DFT-r2SCAN run on Ge5Si4C (space group #44), -3% (001) biaxial strain finished: volume = 18 Å³/atom
DFT (LDA) run on C3H12GaN (space group #160), at p = 2 GPa finished: volume = 7 Å³/atom; vs measured: C3H12GaN (R3m) at ambient pressure: volume = 9.78 Å³/atom (150 K, diffraction)
EAM (force field) run on Al3PtCu2 (space group #123) (remark: doubtful: it relaxed to a cell whose proportions differ from the given one's by over 8%) finished: volume = 15 Å³/atom
SevenNet-0+D3(BJ) (machine-learned potential) run on CdMgTe2 (space group #8), 54% unlike-species pairs, Cm ordering finished: volume = 34 Å³/atom
rVV10 run on HfV3CN3 (space group #123) (remark: doubtful) finished: volume = 10 Å³/atom
DFT-PBEsol run on Co5Pd4Ni (space group P3m1), +1% uniaxial strain along [1-100] finished: volume = 12 Å³/atom
r²SCAN+rVV10 run on TaCl4 (space group C2/m) finished: volume = 24 Å³/atom; vs measured: volume = 24.57 Å³/atom (diffraction)
DFT-r2SCAN run on AlFeGe (space group #129) finished: volume = 14 Å³/atom
rev-vdW-DF2 run on Sn2VSe6 (space group #12), +1% uniaxial strain parallel to [010] finished: volume = 24 Å³/atom
PET-OMat-S (machine-learned potential) run on Zn6MgTe7 (space group #160), +1.5% (11-20) biaxial strain finished: volume = 31 Å³/atom
DFT-PBEsol run on Ag3PSe4 (space group #215) finished: volume = 24 Å³/atom
r²SCAN+D3(BJ) run on Bi3Se4 (space group #166), at p = 1 GPa finished: volume = 28 Å³/atom; vs measured: Bi3Se4 (R-3m) at ambient pressure: volume = 29.67 Å³/atom (diffraction)
MACE-MPA-0 (machine-learned potential) run on Mo6WTa2 (space group #12), -2% uniaxial strain parallel to [001] finished: volume = 16 Å³/atom
PET-OMAD-S (machine-learned potential) run on BaPb3 (space group Pm-3m) finished: volume = 32 Å³/atom
DFT-r2SCAN run on YAB (YAl3B4O12) (space group R32) finished: volume = 9 Å³/atom; vs measured: volume = 9.03 Å³/atom (diffraction)
DFT-r2SCAN run on PbHg3CdSe5 (space group #44) finished: volume = 31 Å³/atom